{"compound": "YPtSb", "space_group": "F-43m", "method": "PBEsol", "calculated smallest direct gap [eV]": 0.357, "experiment": "band gap = 0.16 eV (high-temperature resistivity)"}